Ta (space group Fm-3m) was studied in r²SCAN, where its atomic volume equals 18.7 Å3/atom. Experimentally, Ta (P-421m) has a volume of 18.41 Å³/atom (diffraction).
Within PBEsol, titanium (space group #225) is found to have an average DOS within approximately ±0.2 eV of the Fermi level of 1.659 states/eV per atom, an average Fermi velocity of 3.539 10⁵ m/s, a G$_{Hill}$ of 37.82 GPa, a VRH-averaged elastic modulus E of 102.4 GPa, a c$_{11}$ of 142.7 GPa and a c$_{12}$ of 103.3 GPa. As measured, Ti (alpha, P63/mmc) has a Young's modulus of 105 GPa (polycrystal). As measured, Ti (alpha, hcp, P63/mmc) has a shear modulus of 44 GPa (commercially pure).